zinc-blende ZnSe [F-43m, no. 216] by DFT-PBEsol (remark: doubtful) => mean high-frequency relative permittivity 7.429 [experiment: electronic permittivity 5.75 (286 K)]
4H-SnS2 [P63mc] by DFT (LDA) (remark: doubtful) => mean high-frequency relative permittivity 8.272 [experiment: SnS2 (P-3m1): electronic permittivity 7.6 (in the basal plane, infrared reflectivity)]
wurtzite GaN [P63mc, no. 186], biaxially strained by +1% in the (0001) plane by DFT-PBE => mean high-frequency relative permittivity 5.846, polarization-averaged long-wavelength refractive index 2.418 [experiment: unstrained GaN (P63mc): electronic permittivity 5.35; unstrained GaN (hexagonal, P63mc): refractive index 2.4]
matlockite-type BaFCl [P4/nmm, no. 129] by PBE+D4 => mean high-frequency relative permittivity 2.918, polarization-averaged long-wavelength refractive index 1.708, birefringence (ne − no) -0.012 [experiment: refractive index 1.64 (tetragonal, single value)]
ordered Mg0.25Zn0.75O [I-42m, no. 121], +1.5% (001) biaxial strain, out-of-plane dimension fixed by DFT-PBE (remark: doubtful) => mean high-frequency relative permittivity 4.420, polarization-averaged long-wavelength refractive index 2.102
CsCl-type RbI, using the KI cell parameters by DFT-PBE => mean high-frequency relative permittivity 3.353 [experiment: unstrained RbI (Fm-3m): electronic permittivity 2.59]
ordered ZnS0.4Se0.4Te0.2 [I-4m2, no. 119], uniaxially strained by +3% along [001], zero transverse strain by DFT-PBEsol (remark: doubtful) => mean high-frequency relative permittivity 7.564, polarization-averaged long-wavelength refractive index 2.750
ordered ZnSe0.25Te0.75 [Pmm2, no. 25] by DFT-PBEsol (remark: doubtful) => mean high-frequency relative permittivity 8.972, polarization-averaged long-wavelength refractive index 2.995
C [Fd-3m, no. 227] by PBEsol+D3(BJ) => mean high-frequency relative permittivity 5.828, polarization-averaged long-wavelength refractive index 2.414, birefringence (ne − no) 0.000 [experiment: electronic permittivity 5.66 (diamond, square of optical refractive index), refractive index 2.42 (diamond, visible light); C (graphite, P63/mmc): size of the birefringence 0.5 (single crystal)]
ordered CuGa0.5In0.5O2 [P-3m1, no. 164] by DFT-PBEsol (remark: doubtful) => mean high-frequency relative permittivity 5.723
AlGaInN3 [Imm2, no. 44] by DFT-PBE (remark: doubtful) => mean high-frequency relative permittivity 7.972, polarization-averaged long-wavelength refractive index 2.824
zinc-blende BN, under 4.5 GPa by DFT (LDA) => mean high-frequency relative permittivity 4.554, polarization-averaged long-wavelength refractive index 2.134, birefringence (ne − no) 0.000 [experiment: BN (F-43m) at ambient pressure: refractive index 2.1 (300 K, infrared); BN (cubic, F-43m) at ambient pressure: electronic permittivity 4.5 (300 K); BN (hexagonal layered (hBN), P63/mmc) at ambient pressure: size of the birefringence 0.9 (single crystal, at 250 nm, optically negative, imaging spectroscopic ellipsometry)]
Al2InN3 [P3m1, no. 156], biaxially strained by -4.5% in the (0001) plane by DFT-PBEsol (remark: doubtful) => mean high-frequency relative permittivity 5.911
ordered Mg0.5Cd0.25Zn0.25O [P3m1, no. 156], under 1.5 GPa by DFT-r2SCAN => mean high-frequency relative permittivity 3.688
stishovite (SiO2) [P42/mnm], at 8 GPa by PBE+D3 => mean high-frequency relative permittivity 3.416 [experiment: SiO2 (phase not stated) at ambient pressure: electronic permittivity 2.3 (from n squared)]
Al2SeS [P-6m2] by DFT (LDA) => mean high-frequency relative permittivity 6.560, polarization-averaged long-wavelength refractive index 2.561, birefringence (ne − no) -0.318
YAgCs2F6 [Fm-3m, no. 225] by DFT (LDA) => mean high-frequency relative permittivity 2.661, polarization-averaged long-wavelength refractive index 1.631, birefringence (ne − no) 0.000
Ga2CS [R3m, no. 160], uniaxially strained by +2% along [0001] by DFT-PBE (remark: doubtful) => mean high-frequency relative permittivity 8.030, polarization-averaged long-wavelength refractive index 2.834
Nb2O5 [I4/mmm, no. 139] by DFT-PBEsol (remark: doubtful) => mean high-frequency relative permittivity 4.950, polarization-averaged long-wavelength refractive index 2.225 [experiment: Nb2O5 (B, C2/c): refractive index 2.64 (at 632.8 nm)]
vacancy-ordered double perovskite HfCs2I6, +3% (110) biaxial strain, out-of-plane dimension fixed by DFT-r2SCAN => mean high-frequency relative permittivity 3.535, polarization-averaged long-wavelength refractive index 1.880
CaF2 [P42/mnm, no. 136] by DFT (LDA) => mean high-frequency relative permittivity 2.170, polarization-averaged long-wavelength refractive index 1.473, birefringence (ne − no) 0.037 [experiment: CaF2 (Fm-3m): electronic permittivity 2.06, refractive index 1.434 (average index), size of the birefringence 0.0025 (evaporated film, from columnar microstructure, optic axis normal to film)]
wurtzite MgTe, +1% (0001) biaxial strain, out-of-plane dimension fixed by DFT-PBEsol => mean high-frequency relative permittivity 5.565, polarization-averaged long-wavelength refractive index 2.359, birefringence (ne − no) 0.024
ZnHg2Te3 [C2, no. 5], uniaxially strained by +1% along [100] by DFT-PBE (remark: doubtful) => mean high-frequency relative permittivity 13.41, polarization-averaged long-wavelength refractive index 3.662
ordered Cd0.5Zn0.5S [P3m1, no. 156] by DFT-PBE (remark: doubtful) => mean high-frequency relative permittivity 6.087, polarization-averaged long-wavelength refractive index 2.467